How well do first-principles methods describe C5H10ErNO8 (P21)?

### Volume
| source | value | notes |
|---|---|---|
| r2SCAN+rVV10 | 8.77 Å³/atom | calculated |
| lab | 9.14 Å³/atom | 290 K, diffraction |